Simulation summary

Mn4(P4O13)(PO4)(P2O7) in P-1 | r2SCAN+U | bulk modulus 73 GPa
YbZnIn in P63/mmc | r2SCAN meta-GGA | colour CIELAB (L*) 80 | colour CIELAB (a*) 6 | colour CIELAB (b*) 7 | colour CIELAB (C*) 9
CrF6Li2Na in #146 | r2SCAN+U | net moment 0.30 μB/atom
AgHI in #12 | r2SCAN shifted to the HSE06 gap + SOC | refractive index at long wavelengths 2.04 | electronic permittivity 4.18 | refractive index at 589 nm 2.13 | birefringence at long wavelengths 0.069 | birefringence at 589 nm 0.074 | Abbe number 15
BiCr2O8W in #65 | r2SCAN+U | sizes of spin moments (with spin-orbit coupling, Cr) 2.41 μB | net spin moment (with spin-orbit coupling) 0.27 μB per formula unit
PbMnTeO6 in P312 | r2SCAN+U | energy of formation -1.53 eV/atom
Ca3Co2H12 in #164 | HSE06 hybrid DFT | calculated band gap 4.26 eV
In9Mg2Sr3 in #71 | r2SCAN meta-GGA | reflectance (450 nm) 68 % | reflectance (550 nm) 65 % | reflectance (633 nm) 61 % | reflectance (650 nm) 61 %
Ag2Se2O7 in C2/m | r2SCAN meta-GGA | nearest neighbours (Se–O) 1.63 Å | nearest neighbours (Ag–O) 2.38 Å
KMoO6Ta in #143 | r2SCAN meta-GGA | electron mass (in the ab plane) 8.7 m_e | electron mass (along c) 41 m_e
Ni9Sn2Zr in #123 | r2SCAN meta-GGA (remark: metallic, and in good metals electrons carry most of the heat) | bulk over shear modulus 2.12 | longitudinal sound speed 5.69 km/s | transverse sound speed 3.06 km/s | mean sound speed 3.42 km/s | Debye temperature 437 K | minimum lattice thermal conductivity 1.2 W/(m K)
CaCu5-type NdPt5 | r2SCAN meta-GGA | energy of formation -0.78 eV/atom; vs experiment: formation enthalpy = -330 kJ/mol (powder, direct synthesis calorimetry)